DFT (r2SCAN) predicts that Tl2NiGaF7 (Imma) has a largest local magnetic moment (spin contribution) of 1.780 μ_B.

MACE-MPA-0 (machine-learned potential) gives La2CdMoO6 (R-3) (-1% biaxial strain in the (0001) plane) a mean atomic volume of 14.2 Å³/atom.

rev-vdW-DF2 gives orthorhombic B8N7P (Fmm2, no. 42) a ΔEf of -0.93 eV/atom.

DFT (LDA) predicts that orthorhombic FeCoNi (Imm2, no. 44) (biaxially strained by +2% in the (001) plane) has a DOS within ~0.2 eV of EF of 1.263 states/eV per atom, a Fermi velocity averaged over the Fermi surface of 2.321 10⁵ m/s, a spin polarization near the Fermi level of -71.89 % and a largest local magnetic moment (spin contribution) of 2.548 μ_B.

rSCAN predicts that trigonal gadolinium scandate (P3m1, no. 156) has a hole effective mass (harmonic mean over directions) of 0.982 m_e and a largest local magnetic moment (spin contribution) of 6.747 μ_B.

DFT (PBEsol) gives rock-salt VC (Fm-3m) (+0.8% biaxial strain in the (001) plane) a DOS within ~0.2 eV of EF of 0.562 states/eV per atom, a Fermi velocity averaged over the Fermi surface of 4.675 10⁵ m/s, a strain-induced change in total energy of 2.299 meV atom⁻¹ and a mean in-plane stress σ∥ (positive = tensile) of 5.962 GPa.

PBE+D3(BJ) gives an atomically thin sheet of arsenic telluride an ionization potential (IP) of 4.67 eV.

MACE-MPA-0 (machine-learned potential) predicts that rhombohedral ordered Mg0.2Cd0.8O (R3m, no. 160) has a C44 of 16.26 GPa, a νH of 0.395, an isotropic aggregate VP of 4.564 km s⁻¹, an isotropic aggregate VS of 1.902 km s⁻¹ and a θD from elastic constants of 254.0 K.

DFT (r2SCAN) gives monoclinic YInAl2N4 (C2/m, no. 12) a calculated minimum direct band gap of 2.443 eV.

DFT (PBEsol) predicts that NaCl-type scandium monosulfide (biaxially strained by -0.75% in the (110) plane) has a DOS within ~0.2 eV of EF of 0.500 states/eV per atom, a Fermi velocity averaged over the Fermi surface of 7.537 10⁵ m/s, a strain-induced change in total energy of 1.197 meV atom⁻¹ and a mean in-plane stress σ∥ (positive = tensile) of -1.481 GPa.

DFT (PBEsol) gives monoclinic palladium diantimonide (C2/c, no. 15) (-3.6% biaxial (001) strain at constant perpendicular cell length) an average nearest-neighbor distance ⟨dNN⟩ of 2.533 Å, a shortest Pd–neighbor distance in the first coordination shell of 2.533 Å and a longest Pd–neighbour distance in the first coordination sphere of 2.536 Å.

DFT (PBEsol) gives orthorhombic TiVN2 (Pmm2, no. 25) a lowest Γ-point phonon frequency excluding acoustic modes (imaginary reported as negative) of 253.9 1/cm.

PW91 predicts that orthorhombic ordered Ta0.5Nb0.5Sb (Imm2, no. 44) has a mean atomic volume of 21.4 Å³/atom.

Experimentally, unstrained CsBr (Pm-3m) has a band gap of 7.3 eV. GW (G₀W₀@PBE) gives cubic cesium bromide (Pm-3m, no. 221) (using the CsCl cell parameters) a calculated minimum direct band gap of 6.692 eV.

PET-OMAD-S (machine-learned potential) predicts that orthorhombic In4PAs2Sb (Pmm2, no. 25) has a ΔEf of -0.15 eV/atom.

LAK predicts that tetragonal TiWPtCu (P4mm, no. 99) (remark: doubtful: it includes the strain energy of another functional's geometry) has a ΔEf of -0.15 eV/atom.

DFT (PBEsol) predicts that Ti8C5 (R-3m) (-0.5% biaxial strain in the (11-20) plane) has a DOS within ~0.4 eV of EF of 0.498 states/eV per atom, a strain-induced change in total energy of 0.722 meV atom⁻¹ and a mean in-plane stress σ∥ (positive = tensile) of -1.991 GPa.

As measured, SnS (Fm-3m) has a volume of 24.39 Å³/atom (diffraction). DFT (PBEsol) gives rock-salt SnS (Fm-3m) a mean atomic volume of 23.7 Å³/atom.

PET-OMat-S (machine-learned potential) predicts that trigonal In2GaAlN4 (P3m1, no. 156) (P3m1 ordering, 20% unlike pairs) has a mean atomic volume of 13.6 Å³/atom.

As measured, unstrained MgGeO3 (C2/c) has a volume of 10.88 Å³/atom (293 K, diffraction). DFT (LDA) gives clinopyroxene MgGeO3 (C2/c) (+3.6% uniaxial strain along [001]) a mean atomic volume of 10.9 Å³/atom.

HSE06@PBE gives Al2PSb (P3m1) a calculated minimum direct band gap of 0.927 eV.

HSE06@PBE gives WMoS3Se (P3m1) (+2% biaxial strain in the (0001) plane, other dimensions held) a calculated minimum direct band gap of 1.367 eV.

Experiment gives unstrained Hf2Au (I4/mmm) a volume of 20.19 Å³/atom (diffraction). PET-OMat-S (machine-learned potential) gives tetragonal Hf2Au (I4/mmm, no. 139) (biaxially strained by +3% in the (001) plane) a mean atomic volume of 20.9 Å³/atom.

MACE-MPA-0 (machine-learned potential) gives W3Mn3B4 (Amm2) (+3% uniaxial strain along [001]) a strain-induced change in total energy of 7.790 meV atom⁻¹ and a uniaxial stress σ (positive in tension) of 8.217 GPa.

Experiment gives MnAu (distorted CsCl type, P4/mmm) an ordered moment of 3.5 μB (for Mn). DFT (r2SCAN) predicts that cubic MnAu (Pm-3m, no. 221) (remark: not the ground state) has a DOS within ~0.2 eV of EF of 0.413 states/eV per atom, a Fermi velocity averaged over the Fermi surface of 9.485 10⁵ m/s, a spin polarization near the Fermi level of -33.44 % and a largest local magnetic moment (spin contribution) of 4.166 μ_B.

optB88-vdW predicts that rhombohedral ScBi2FeO6 (R3, no. 146) (ε_[0001] = +0.75%, uniaxial) (remark: not the ground state) has a calculated Eg of 0.78 eV.

r2SCAN+D4 gives an atomically thin sheet of indium monosulfide (uniaxial strain of +1.6% in the sheet plane, transverse to the shortest primitive vector, no Poisson relaxation) an ionization potential (IP) of 6.57 eV.

MACE-MPA-0 (machine-learned potential) predicts that tetragonal W2CoNi (P4/mmm, no. 123) (remark: not the ground state; without LO-TO splitting) has a highest optical phonon frequency at Γ of 180 1/cm.

rev-vdW-DF2 gives trigonal Zn3In2S6 (P3m1, no. 156) (ε_[1-100] = +2.25%, uniaxial) a strain-induced change in total energy of 2.305 meV atom⁻¹ and a uniaxial stress σ (positive in tension) of 1.632 GPa.

SCAN gives cubic VHf (Pm-3m, no. 221) (remark: not the ground state; doubtful) a mean atomic volume of 18.4 Å³/atom.

r2SCAN+rVV10 predicts that Sc2MnS4Cl2 (I4/mmm) (+0.75% shear strain between [110] and [001]) (remark: doubtful: the average over energy may be far from the value at the Fermi level itself, and can even change the other way) has a spin polarization near the Fermi level of 98.45 %.

DFT (PBEsol) predicts that indium arsenide (ε_[111] = +1.5%, uniaxial) has a strain-induced change in total energy of 1.668 meV atom⁻¹ and a uniaxial stress σ (positive in tension) of 1.280 GPa.